{"compound": "Ba2SrO3", "space_group": "Immm", "method": "BEEF-vdW", "volume [Å³/atom]": 20.6}
{"compound": "VNb4", "space_group": "C2/m", "method": "r2SCAN+SOC", "volume [Å³/atom]": 17.1}
{"compound": "YTlSnI6", "space_group": "P312", "method": "PET-OMat-S (machine-learned potential)", "volume [Å³/atom]": 47.8}
{"compound": "MgCu2Zn", "space_group": "Fm-3m", "method": "LDA", "volume [Å³/atom]": 12.8}
{"compound": "Ag3Rh", "space_group": "P6_3/mmc", "method": "PET-OMat-S (machine-learned potential)", "volume [Å³/atom]": 16.9}
{"compound": "Ti2Pt2GeSi", "space_group": "P-4m2", "system": "+1.2% (001) biaxial strain", "method": "PBEsol", "volume [Å³/atom]": 17.1}
{"compound": "BaSrPtSi", "space_group": "R3m", "method": "MACE-MPA-0 (machine-learned potential)", "volume [Å³/atom]": 34.2}
{"compound": "LiYNiSi", "space_group": "F-43m", "method": "MACE-MPA-0 (machine-learned potential)", "volume [Å³/atom]": 15.3}
{"compound": "Sn3GeSi", "space_group": "R3m", "method": "HSEsol", "volume [Å³/atom]": 28.5}
{"compound": "NaCuC2", "space_group": "P4/mmm", "system": "+1% biaxial strain in the (110) plane", "method": "r2SCAN", "volume [Å³/atom]": 17.3}
{"compound": "Ta4ZnAlN2", "space_group": "P-6m2", "method": "r2SCAN+D3(BJ)-ATM+SOC", "volume [Å³/atom]": 13.6}
{"compound": "GeSiO4", "space_group": "Cmmm", "method": "PET-OMAD-S (machine-learned potential)", "volume [Å³/atom]": 8.6}
{"compound": "FeB-type hafnium monosilicide", "method": "PBEsol", "volume [Å³/atom]": 16.7, "experiment": "volume 16.97 Å³/atom (diffraction)"}
{"compound": "RhPdZnGa", "space_group": "Cmm2", "method": "r2SCAN", "volume [Å³/atom]": 13.8}
{"compound": "Sr3La3AlGa2Si3", "space_group": "C2", "method": "PBEsol", "volume [Å³/atom]": 27.1}
{"compound": "AgCuGa2O4", "space_group": "P-6m2", "method": "PBEsol", "volume [Å³/atom]": 11.4}